Simulation summary

[PBEsol] BaAlGeH [P3m1]: cell volume per atom = 20.7 Å³ per atom [experiment: volume = 21.32 Å³/atom (300 K, diffraction)]
[LDA] ScN [Fm-3m, #225], under uniaxial strain of +2% in the [111] direction: cell volume per atom = 11.0 Å³ per atom [experiment: unstrained ScN (Fm-3m): volume = 11.39 Å³/atom (diffraction)]
[r2SCAN] Au [Fm-3m, #225]: cell volume per atom = 17.6 Å³ per atom [experiment: volume = 16.88 Å³/atom (293 K, diffraction)]
[LDA] rutile-type NiF2 (remark: doubtful): cell volume per atom = 10.0 Å³ per atom [experiment: volume = 11.11 Å³/atom (diffraction)]
[PBE] VGeO4 [Cmmm, #65]: cell volume per atom = 9.9 Å³ per atom
[PBEsol] SnZnCu2Se4 [I-42m, #121], ε_biax = +1.5% in the (100) plane: cell volume per atom = 22.9 Å³ per atom [experiment: unstrained SnZnCu2Se4 (I-42m): volume = 22.93 Å³/atom (diffraction)]
[PBEsol] 2H-SiC [P63mc], at 5 GPa: cell volume per atom = 10.1 Å³ per atom [experiment: SiC (P63mc) at ambient pressure: volume = 10.34 Å³/atom (diffraction)]
[MACE-MPA-0 (machine-learned potential)] CdGeAs4N2 [P-6m2, #187] (remark: doubtful: it relaxed to a cell whose proportions differ from the given one's by over 8%): cell volume per atom = 20.0 Å³ per atom
[MS2] Sc3BTl [Pm-3m, #221]: cell volume per atom = 20.5 Å³ per atom [experiment: volume = 18.47 Å³/atom (diffraction)]
[EAM (force field)] CoFe6 [C2/m, #12], ε_biax = -0.8% in the (001) plane: cell volume per atom = 11.5 Å³ per atom
[PET-OMat-S (machine-learned potential)] YAsGa4Al2N8 [I-4m2, #119]: cell volume per atom = 12.7 Å³ per atom
[PET-OMat-S (machine-learned potential)] CSi3 [Fmm2, #42]: cell volume per atom = 15.6 Å³ per atom
[PBEsol] CuAl2-type CrSb2 [I4/mcm, #140], moments aligned ferromagnetically: cell volume per atom = 19.4 Å³ per atom [experiment: CrSb2 (Pnnm): volume = 22.59 Å³/atom (diffraction)]
[LDA] TiMoN2 [P4/mmm, #123]: cell volume per atom = 9.4 Å³ per atom
[rev-vdW-DF2] TiHf2S3Se3 [Cm, #8], ε_biax = -0.75% in the (001) plane: cell volume per atom = 22.2 Å³ per atom
[LDA] AgBGe [P63/mmc, #194]: cell volume per atom = 14.4 Å³ per atom
[r2SCAN] omega-phase Nb: cell volume per atom = 18.3 Å³ per atom [experiment: Nb (Im-3m): volume = 18.56 Å³/atom (diffraction)]
[PBEsol] InAg2La [Fm-3m, #225], ε_biax = +1.5% in the (110) plane: cell volume per atom = 22.7 Å³ per atom [experiment: unstrained InAg2La (Fm-3m): volume = 22.90 Å³/atom (diffraction)]
[LDA] Al3P2As [Cm, #8]: cell volume per atom = 20.7 Å³ per atom
[PBEsol] V3GeN [Cmcm, #63], external pressure of 7.5 GPa: cell volume per atom = 11.2 Å³ per atom
[rev-vdW-DF2] Ge2SbGaTe5 [P3m1], -1.2% biaxial strain in the (0001) plane: cell volume per atom = 28.1 Å³ per atom
[PBEsol] GaCo2LiO4 [C2/m, #12], external pressure of 8 GPa: cell volume per atom = 8.8 Å³ per atom
[PET-OMat-S (machine-learned potential)] SnAg2Au [P3m1, #156]: cell volume per atom = 20.1 Å³ per atom
[PBE] LiLaAg2 [P4/mmm], -1.6% uniaxial strain along [110]: cell volume per atom = 23.8 Å³ per atom